RbCuO2 in Cmcm
functional: r2SCAN+U
volume per atom: 19.4 Å³ per atom
lab value: volume = 19.50 Å³/atom (diffraction)

Pt2Cu in Pnma
functional: r2SCAN
volume per atom: 14.2 Å³ per atom

Ag3Au2 in P-1
functional: r2SCAN
volume per atom: 17.4 Å³ per atom

SrMnPF in P4/nmm
functional: r2SCAN
volume per atom: 18.3 Å³ per atom

CuInVO5 in P21/c
functional: r2SCAN+U
volume per atom: 12.4 Å³ per atom

MgMn6Sn6 in P6/mmm
functional: r2SCAN
volume per atom: 19.1 Å³ per atom

Zr5Al3 in I4/mcm
functional: r2SCAN
volume per atom: 20.7 Å³ per atom

LiSnCl3 in R3c
functional: HSE06
volume per atom: 26.4 Å³ per atom

Fe3Al in I4/mmm
functional: r2SCAN
volume per atom: 12.1 Å³ per atom

TaRh6In5 in P-3m1
functional: r2SCAN
volume per atom: 16.4 Å³ per atom

AlGe in P21/c
functional: r2SCAN
volume per atom: 21.1 Å³ per atom

Ca3Ag3SiP2 in P-62m
functional: r2SCAN
volume per atom: 20.0 Å³ per atom

TiNi2B4 in Immm
functional: r2SCAN
volume per atom: 8.2 Å³ per atom

Hf2S in P63/mmc
functional: r2SCAN
volume per atom: 19.4 Å³ per atom

Ti6C5 in C2/m
functional: r2SCAN
volume per atom: 11.1 Å³ per atom

CdInSbTe in Pmn21
functional: r2SCAN+rVV10
volume per atom: 34.6 Å³ per atom